Q: What does PBE+U give for CsNa7Ni2O6 (C2/m)?
A: The maximum local spin moment is 1.630 μB.

Q: What does rSCAN give for Cd2PtZn (P4/mmm) (-3.6% biaxial strain parallel to (001)) (remark: doubtful)?
A: The average electron speed at the Fermi level is 10.06 10⁵ m/s.

Q: What does PET-MAD-S 1.6 (machine-learned potential) give for TaV3Si3Ge (Pmm2) (remark: without LO-TO splitting)?
A: The highest optical phonon frequency at Γ is 415 cm⁻¹.

Q: What does DFT (PBEsol) give for zincblende CdS (F-43m) (+1.5% biaxial strain parallel to (111)) (remark: doubtful)?
A: The average ε∞ is 6.542 and the mean long-wavelength refractive index is 2.558.
Measurements on unstrained CdS (hawleyite, F-43m) find a refractive index of 2.5 (at 589 nm). Measurements on unstrained CdS (zincblende, F-43m) find an electronic permittivity of 5.27.

Q: What does DFT (PBE) give for a 2D slab of YZrCl2 (in-plane εxx = εyy = +2.4%)?
A: The computed band gap Eg is 0.0 eV.

Task: estimate the MACE-MPA-0 (machine-learned potential) result for Cs2KInI6 (Fm-3m) (+1.2% biaxial strain in the (001) plane).
Answer: E_strain 1.019 meV atom⁻¹ and average in-plane stress (tensile positive) 0.260 GPa

Task: estimate the DFT (PBE) result for La5Ni6Ga11 (Cmmm).
Answer: E_form -0.6 eV per atom

Q: What does RPBE give for Ru (Fm-3m)?
A: The C44 is 238.3 GPa, the polycrystalline Poisson's ratio ν (Hill average) is 0.243, the speed of sound (longitudinal, polycrystalline) is 6.672 km/s, the transverse sound velocity vt of the polycrystalline aggregate is 3.888 km/s and the Debye temperature ΘD from the average sound velocity is 532.4 K.
When Ru (A3, P63/mmc) is measured, the Debye temperature is 580 K. When Ru (P63/mmc) is measured, the Poisson's ratio is 0.245 (single crystal, Hill average of measured single-crystal constants). When Ru (hcp, P63/mmc) is measured, the longitudinal speed of sound is 6530 m/s, or 6.53 km/s (293 K) and the transverse speed of sound is 3740 m/s.

Q: What does r2SCAN meta-GGA give for Sn4SSe2Te (Pmmm) (+6.75% shear strain between [001] and [010])?
A: The E_strain is 4.026 meV atom⁻¹ and the τ is 0.666 GPa.

Task: estimate the r²SCAN+D3(BJ) result for Cu2CdSnO4 (I4mm) (at 5 GPa).
Answer: relative volume change -5.493 %

Task: estimate the revPBE result for cadmoselite (CdSe).
Answer: average volume per atom 31 A^3/atom
Measurements on it find a volume of 28.05 Å³/atom (diffraction).

Task: estimate the DFT (PBEsol) result for CaMn2PAs (P3m1) (pressurized to 8 GPa).
Answer: average volume per atom 16 A^3/atom

Task: estimate the DFT (PBE) result for Ga2S3 (R-3c) (+3.6% biaxial strain in the (0001) plane, other dimensions held).
Answer: mean nearest-neighbour (NN) spacing 2.486 angstrom, distance from gallium to the closest atom in its first coordination shell 2.486 angstrom and d_max from Ga to its first coordination shell 2.615 angstrom

Task: estimate the DFT (PBEsol) result for ZrTeO4 (Cmmm).
Answer: effective mass of electrons 0.41 m0

Task: estimate the PBE+U result for Li4Ag2Mn2O7 (C2).
Answer: maximum local spin moment 3.960 μB

Q: What does LAK give for CdInAlO4 (R3m) (-0.75% biaxial strain in the (0001) plane)?
A: The average volume per atom is 12 A^3/atom.

Q: What does DFT (PBE) give for Y6FeCo2Ni15 (R3m)?
A: The average volume per atom is 14 A^3/atom.

Task: estimate the DFT (PBEsol) result for chalcopyrite CuBS2.
Answer: average volume per atom 14 A^3/atom

Task: estimate the PBE+D3(BJ) result for Mo3WSe8 (Imm2).
Answer: E_form -0.6 eV per atom

Task: estimate the MACE-MPA-0 (machine-learned potential) result for Ag6O2ClI (P4/mmm).
Answer: Voigt–Reuss–Hill shear modulus 9.26 GPa, Hill-averaged Young's modulus 26.47 GPa, C11 77.76 GPa, C12 56.91 GPa, C13 53.54 GPa and C33 81.57 GPa

Task: estimate the DFT-LDA result for stannite Cu2HgSnSe4.
Answer: average volume per atom 23 A^3/atom
Experiment gives Cu2HgSnSe4 (I-42m) a volume of 24.25 Å³/atom (diffraction).

Q: What does DFT (PBE) give for Ta2TiC3 (P-3m1) (+3% [0001] uniaxial strain)?
A: The N(E) within ~0.2 eV of EF is 0.317 states/eV per atom.

Task: estimate the DFT (PBE) result for C15 ZrMn2 (spin-paired calculation).
Answer: average volume per atom 14 A^3/atom

Q: What does DFT-LDA give for NaCl-type SrO?
A: The average volume per atom is 16 A^3/atom.
Measurements on it find a volume of 17.01 Å³/atom (diffraction).